Computed values

At the DFT (LDA) level, K2ClF in P4/mmm shows a volume of 23.6 A^3/atom.
At the DFT-PBEsol level, delta-Ni5Ga3 shows a volume of 11.4 A^3/atom. As measured, it has a volume of 11.92 Å³/atom (diffraction).
According to DFT-PBE, MnFePtNi in P4mm (remark: not the ground state) has a volume of 13.4 A^3/atom.
According to DFT-PBE, CrSb in P63/mmc (at 10 GPa) has a volume of 18.4 A^3/atom. In experiments on CrSb (P63/mmc) at ambient pressure, the volume is 19.88 Å³/atom (diffraction).
According to GFN1-xTB (tight binding), Ga5AlAs6 in R3 ((0001) plane strained biaxially by +2.4%) has a volume of 24.5 A^3/atom.
According to PBE+D3(BJ), MoReTe4 in Cm has a volume of 24.5 A^3/atom.
According to DFT-PBEsol, MgAgAs-type HoAuSn ((001) plane strained biaxially by +1%) has a volume of 25.0 A^3/atom. In the lab, unstrained HoAuSn (F-43m) shows a volume of 24.22 Å³/atom (diffraction).
At the DFT-PBE level, ordered Hf0.75Zr0.25O2 in Cmmm shows a volume of 10.9 A^3/atom.
At the DFT-PBE level, Hf2Zr2C3N in R-3m ((0001) plane strained biaxially by -3.6%) shows a volume of 12.0 A^3/atom.
At the CHGNet 0.3.0 (machine-learned potential) level, Co3NiSi4 in R3 (at 3 GPa) shows a volume of 10.8 A^3/atom.
At the DFT-PBEsol level, K2NiF4-type rubidium tetrafluorozincate in I4/mmm shows a volume of 16.6 A^3/atom.
At the DFT-r2SCAN level, TaWN2 in P3m1 (+2% uniaxial strain parallel to [0001]) shows a volume of 12.5 A^3/atom.
According to PET-OMat-S (machine-learned potential), ZrWCB in R3m has a volume of 12.0 A^3/atom.
According to DFT (LDA), 1T-titanium(IV) selenide in P-3m1 has a volume of 19.8 A^3/atom. Measurements on TiSe2 (P-3m1) find a volume of 21.60 Å³/atom (diffraction).
According to PET-MAD-S 1.6 (machine-learned potential), Tl3GeF7 in P4/mbm (-0.8% biaxial strain in the (001) plane) has a volume of 16.9 A^3/atom.
At the PET-OMAD-S (machine-learned potential) level, Ba3PbNb2O9 in P63/mmc ((0001) plane strained biaxially by -0.5%) shows a volume of 16.4 A^3/atom.
According to PET-OMat-S+D3(BJ) (machine-learned potential), ordered W0.5Mo0.5SeTe in P3m1 (under 4.5 GPa) has a volume of 20.6 A^3/atom.
At the PET-MAD-S 1.6 (machine-learned potential) level, SrAgSeBr in P4/nmm shows a volume of 26.2 A^3/atom.
At the DFT-r2SCAN level, ordered GeSe0.5Te0.5 in Cm shows a volume of 25.8 A^3/atom.
According to DFT-PBE, RbBa4Sb3O in I4/mcm has a volume of 38.0 A^3/atom.
According to MACE-MPA-0 (machine-learned potential), Zr4C3N in R-3m (+1.6% biaxial strain in the (10-10) plane) has a volume of 13.2 A^3/atom.
At the PET-MAD-S 1.6 (machine-learned potential) level, RhPtAl2 in P4/mmm ((001) plane strained biaxially by -2.25%) shows a volume of 13.9 A^3/atom.
According to DFT-PBEsol, HfSi4C5 in R3m has a volume of 11.3 A^3/atom.
At the SevenNet-l3i5 (machine-learned potential) level, Sn4STe3 in Pm shows a volume of 31.4 A^3/atom.
At the PET-OMAD-S (machine-learned potential) level, tetragonal molybdenum monoboride ((110) plane strained biaxially by -1.2%) shows a volume of 10.0 A^3/atom. Experimentally, unstrained MoB (I41/amd) has a volume of 10.23 Å³/atom (diffraction).
At the DFT-PBEsol level, ordered Ta0.5Nb0.5C in R-3m shows a volume of 11.0 A^3/atom.
According to PBE+D3(BJ), MoReSe4 in P-6m2 (at 3 GPa) has a volume of 18.4 A^3/atom.
According to MACE-MPA-0 (machine-learned potential), ordered Sc0.5In0.5N in R-3m ((0001) plane strained biaxially by +1%) has a volume of 12.5 A^3/atom.
According to PET-OMAD-S (machine-learned potential), GeHfO3 in Amm2 (under 6 GPa) has a volume of 13.1 A^3/atom.
At the DFT-PBEsol level, Cd2MnTe3 in Cm shows a volume of 32.2 A^3/atom.
According to DFT-PBEsol, cubic rubidium trifluorocadmate in Pm-3m has a volume of 17.3 A^3/atom.
According to DFT-PBEsol, Cs2LiVS4 in Fddd has a volume of 29.7 A^3/atom. As measured, it has a volume of 29.98 Å³/atom (diffraction).